ScSbSeTe2, sheet by DFT-LDA (remark: doubtful) -> conduction band minimum below the vacuum level 5.3 eV
Fe5B2Si (I4/mcm), on the lattice of Mo5B2Si by GGA-PBEsol -> N(E) within ~0.4 eV of E<sub>F</sub> 0.864 states/eV per atom, spin polarisation in the vicinity of the Fermi level -45.90 %, largest on-site spin moment 2.544 Bohr magnetons
NaNO2 (Imm2) by GGA-PBE -> cell volume per atom 14 A^3/atom [lab value: volume = 13.83 Å³/atom (diffraction)]
ilmenite-type zinc metasilicate by r²SCAN -> Hill shear modulus 76.86 GPa, VRH Young's modulus 206.0 GPa, energy difference ΔE with respect to the Ibam phase 70.10 meV/atom, ν (Hill average) 0.340
In2O (Pn-3m) by GGA-PBEsol -> DOS at E<sub>F</sub> 0.483 states/eV per atom
ordered Na<sub>0.5</sub>Li<sub>0.5</sub>S (P6<sub>3</sub>/mmc, no. 194), under biaxial strain of -1.5% in the (0001) plane by RPBE -> cell volume per atom 21 A^3/atom
elemental bismuth (P4/nmm, no. 129), pressure: 1.5 GPa by GGA-PBEsol -> mean nearest-neighbor separation 3.195 Å, smallest first-neighbour distance of bismuth 3.195 Å
ordered Hf<sub>0.5</sub>Zr<sub>0.5</sub>GeO<sub>4</sub> (I-4, no. 82) by GGA-PBE (remark: doubtful: it includes the strain energy of another functional's geometry) -> ΔH<sub>f</sub> -2.5 eV atom⁻¹
potassium hydrogen fluoride (I4/mcm, no. 140), under biaxial strain of +1.2% in the (110) plane by SCAN -> theoretical direct gap E<sub>g</sub>,dir 8.203 eV
NbWS<sub>4</sub>, 2D slab, both in-plane lattice constants changed by +0.8% by GGA-PBE -> WF 5.9 eV
ordered In<sub>0.5</sub>Ga<sub>0.5</sub>S (P-6m2, no. 187) by SevenNet-l3i5 (machine-learned potential) (remark: doubtful: it includes the strain energy of another functional's geometry) -> ΔH<sub>f</sub> -0.6 eV atom⁻¹
ordered NiAs<sub>0.5</sub>Sb<sub>0.5</sub> (P-6m2, no. 187), pressure: 2 GPa by GGA-PBE -> N(E) within ~0.2 eV of E<sub>F</sub> 0.539 states/eV per atom, mean Fermi speed 5.773 10⁵ m/s
HfSiC2 (P3m1) by SCAN -> ΔH<sub>f</sub> -0.2 eV atom⁻¹
rock-salt mercuric telluride by PET-OMAD-S (machine-learned potential) -> cell volume per atom 27 A^3/atom [lab value: HgTe (F-43m): volume = 33.85 Å³/atom (diffraction)]
Hf<sub>4</sub>AlGeC<sub>2</sub> (P-6m2, no. 187) by DFT-LDA -> cell volume per atom 16 A^3/atom
ordered Hf<sub>0.75</sub>Ti<sub>0.25</sub>C (P4/mmm, no. 123) by GGA-PBEsol -> ΔH<sub>f</sub> -0.9 eV atom⁻¹